Simulation summary

At the PET-MAD-S 1.6 (machine-learned potential) level, YAgCuIn (F-43m) (remark: without LO-TO splitting) shows a highest-frequency Γ mode without LO–TO splitting of 164 1/cm.
According to LDA, C4Nb3Ti (Pm-3m, cubic) (with the lattice vectors of Nb3CrC4) (remark: without LO-TO splitting) has a highest-frequency Γ mode without LO–TO splitting of 646 1/cm.
According to r²SCAN, InIrZnZr (F-43m, cubic) (+2% [110] uniaxial strain, lateral dimensions fixed) (remark: without LO-TO splitting) has a highest-frequency Γ mode without LO–TO splitting of 189 1/cm.
According to GGA-PBEsol, C2Mo2V (R-3m, rhombohedral) (remark: without LO-TO splitting) has a highest-frequency Γ mode without LO–TO splitting of 708 1/cm.
At the PET-OMat-S (machine-learned potential) level, SSeTi2 (Imma, orthorhombic) (with the lattice vectors of Zr2SeS) (remark: without LO-TO splitting) shows a highest-frequency Γ mode without LO–TO splitting of 298 1/cm.
According to r²SCAN, CGe5Si2 (P3m1, trigonal) (remark: without LO-TO splitting) has a highest-frequency Γ mode without LO–TO splitting of 743 1/cm.
At the GGA-PBEsol level, Al3AsGaP3 (Pmm2, orthorhombic) (remark: without LO-TO splitting) shows a highest-frequency Γ mode without LO–TO splitting of 440 1/cm.
According to HSE06, Cu2MnSiSe4 (I-42m) (+0.8% biaxial strain in the (001) plane) (remark: without LO-TO splitting) has a highest-frequency Γ mode without LO–TO splitting of 414 1/cm.
According to PET-OMat-S (machine-learned potential), Fe2MnPt5 (I4/mmm, tetragonal) (remark: not the ground state; without LO-TO splitting) has a highest-frequency Γ mode without LO–TO splitting of 223 1/cm.
At the r²SCAN level, Al2FeIr2PdTi2 (P-4m2, tetragonal) ((001)-plane biaxial strain: +2%, cell clamped out of plane) (remark: without LO-TO splitting) shows a highest-frequency Γ mode without LO–TO splitting of 334 1/cm.
When unstrained As (R-3m) is measured, the highest zone-centre phonon is 255.7 cm⁻¹ (single crystal, Raman scattering at room temperature). According to rVV10, gray As (R-3m) (-2% uniaxial strain along [11-20]) (remark: without LO-TO splitting) has a highest-frequency Γ mode without LO–TO splitting of 253 1/cm.
At the PET-OMat-S (machine-learned potential) level, ReV3 (P4/mmm, tetragonal) (remark: without LO-TO splitting) shows a highest-frequency Γ mode without LO–TO splitting of 325 1/cm.
According to GGA-PBEsol, In2S3Y (P-3m1, trigonal) (remark: without LO-TO splitting) has a highest-frequency Γ mode without LO–TO splitting of 253 1/cm.
At the HSE06 level, WPd3 (P63/mmc) (on the lattice of WRh3) (remark: without LO-TO splitting) shows a highest-frequency Γ mode without LO–TO splitting of 256 1/cm.
At the PET-MAD-S 1.6 (machine-learned potential) level, MgAl2Se4 (I-42m) (remark: without LO-TO splitting) shows a highest-frequency Γ mode without LO–TO splitting of 419 1/cm.
According to r²SCAN, AlN3Sc2 (I4/mmm, tetragonal) (+0.75% axial strain in the [001] direction) (remark: without LO-TO splitting) has a highest-frequency Γ mode without LO–TO splitting of 728 1/cm.
In the lab, unstrained NOTa (P21/c) shows a highest zone-centre phonon of 835 cm⁻¹ (powder, Raman at ambient conditions). According to r²SCAN, δ-NOTa (-0.75% (001) biaxial strain) (remark: without LO-TO splitting) has a highest-frequency Γ mode without LO–TO splitting of 791 1/cm.
According to HSE06, C54 NbSi2 (remark: without LO-TO splitting) has a highest-frequency Γ mode without LO–TO splitting of 443 1/cm.
According to GGA-PBEsol, V2GeN (P63/mmc) (on the lattice of Ti2GeN) (remark: without LO-TO splitting) has a highest-frequency Γ mode without LO–TO splitting of 567 1/cm.
According to GGA-PBEsol, Ba2H7Mn (Cm, monoclinic) (remark: without LO-TO splitting) has a highest-frequency Γ mode without LO–TO splitting of 1934 1/cm.
At the optPBE-vdW level, Al2GeTe (I-42d, tetragonal) (remark: without LO-TO splitting) shows a highest-frequency Γ mode without LO–TO splitting of 370 1/cm.
At the MACE-MPA-0 (machine-learned potential) level, AuBa3Ca (Pm-3m, cubic) (remark: without LO-TO splitting) shows a highest-frequency Γ mode without LO–TO splitting of 96 1/cm.
At the HSE06 level, cubic perovskite Cl3CsHg (remark: without LO-TO splitting) shows a highest-frequency Γ mode without LO–TO splitting of 197 1/cm.
According to r²SCAN, ZrGa2 (P6/mmm) (+3% shear strain between [0001] and [11-20]) (remark: without LO-TO splitting) has a highest-frequency Γ mode without LO–TO splitting of 299 1/cm.